First-principles data

crystal & space group & case & observed & method & result \\
\hline
orthorhombic SrCaMg4Ga2Sn2 & Amm2, orthorhombic & - & - & HSE06 & theoretical energy gap 0.00 eV \\
cubic NaMoIn2F6 & Fm-3m, cubic & - & - & PBEsol & net magnetic moment μ 0.30 μ_B/atom \\
monoclinic TiNb4 & C2/m, monoclinic & - & - & PET-OMat-S (machine-learned potential) & formation energy from the elements 0.01 eV/atom \\
tetragonal Ti3RePd2 & P4/mmm, tetragonal & - & - & HSE06 & cell volume per atom 15.5 Å³/atom \\
tetragonal Au2TiAl & P4/mmm, tetragonal & - & - & r2SCAN+D3(BJ) & cell volume per atom 16.2 Å³/atom \\
Cu3Ti-type Cu3Sn & - & under biaxial strain of +1.6% in the (001) plane & unstrained Cu3Sn (Pmmn): volume = 14.05 Å³/atom (diffraction) & r2SCAN+SOC & cell volume per atom 14.2 Å³/atom \\
Au3Cu & P63/mmc & - & - & r2SCAN & length of lattice vector a 5.618 Å; unit cell dimension c 4.725 Å; crystal density 16.82 g/cm^3; average distance from each atom to its closest neighbor 2.777 Å \\
hexagonal Zr3ZnPtNiAl3 & P-6, hexagonal & - & - & r2SCAN & crystal density 7.325 g/cm^3; average distance from each atom to its closest neighbor 2.609 Å; length of lattice vector a 6.667 Å; unit cell dimension c 3.969 Å; average of the 9 shortest interatomic distances from the Zn site 2.762 Å \\
B27 HfB & - & - & - & LAK & density of states within about 0.2 eV of the Fermi energy 0.357 states/eV per atom \\
trigonal NbTi2C2N & P3m1, trigonal & - & - & LDA & formation energy from the elements -1.21 eV/atom \\
tetragonal Rb2TeBr6 & I4/m, tetragonal & - & - & HSE06 & theoretical minimum direct energy gap 3.044 eV \\
tetragonal Ge2Si & I4_1/amd, tetragonal & under biaxial strain of +2% in the (110) plane & - & sX-LDA & theoretical energy gap 0.36 eV \\
tetragonal PbSiO4 & P-42_1m, tetragonal & - & - & evGW@r2SCAN & theoretical energy gap 1.42 eV \\
orthorhombic TiGaSi & Cmcm, orthorhombic & - & - & HSE12 & density of states within about 0.2 eV of the Fermi energy 0.294 states/eV per atom \\
PdPt3Zn4 & P4/mmm & on the lattice of PdAu3Zn4 & - & LDA & density of states within about 0.2 eV of the Fermi energy 0.458 states/eV per atom \\
pseudocubic Si3P4 & P-43m & +0.75% biaxial strain in the (110) plane & - & PBE0-1/3 & theoretical energy gap 2.15 eV \\